First-principles data

Ga₆FeGe₂ (space group P-62m) by r²SCAN+SOC => density of electronic states g(E) within roughly 0.2 eV on either side of the Fermi level 0.318 states/eV per atom
NiSi (space group Pmmn) by r²SCAN+rVV10 => computed energy gap 0.00 eV [experiment: NiSi (Pnma): band gap = 0 eV (a metal, no gap)]
GaNb₃C₂ (space group P6₃/mmc) by r2SCAN => cell length a 3.122 angstrom, cell length c 18.96 angstrom, volumetric mass density 7.725 g/cc, mean nearest-neighbor separation 2.302 angstrom
cubic perovskite BiBaO₃ by PBEsol => density of electronic states g(E) within roughly 0.2 eV on either side of the Fermi level 0.162 states/eV per atom, energy difference ΔE with respect to the C2/m phase 32.49 meV per atom
C15 Pt₂Ca, constrained to the CaRh₂ lattice by r²SCAN+rVV10 => density of electronic states g(E) within roughly 0.2 eV on either side of the Fermi level 0.671 states/eV per atom
MnAu5Al (space group P4/mmm) by HSE06 => formation enthalpy -0.27 eV/atom
Al₃Sc₂P₃S₃ (space group Pmm2) by r2SCAN => volumetric mass density 2.293 g/cc, mean nearest-neighbor separation 2.338 angstrom, cell length a 3.934 angstrom, b lattice parameter 12.07 angstrom, cell length c 5.489 angstrom, average distance from the Sc site to its 4 nearest neighbors 2.477 angstrom
WReS₄ (space group R3m) by r²SCAN+D3(BJ) (remark: doubtful: the average over energy may be far from the value at the Fermi level itself, and can even change the other way) => density of electronic states g(E) within roughly 0.2 eV on either side of the Fermi level 0.655 states/eV per atom
Pt₉FeCr₂ (space group P4/mmm) by HSE12 => net magnetization 1.14 μB/atom
SrCaAs4 (space group C2/m) by PBEsol (remark: without LO-TO splitting) => highest phonon wavenumber at q = 0 (without LO–TO splitting) 198 cm-1
HfTi5Ga2O2 (space group Amm2) by HSE12s => density of electronic states g(E) within roughly 0.2 eV on either side of the Fermi level 0.452 states/eV per atom
chalcopyrite AlCuSe₂, under biaxial strain of -1.5% in the (100) plane by optB86b-vdW+U => hole eff. mass (directional harmonic avg.) 0.389 mₑ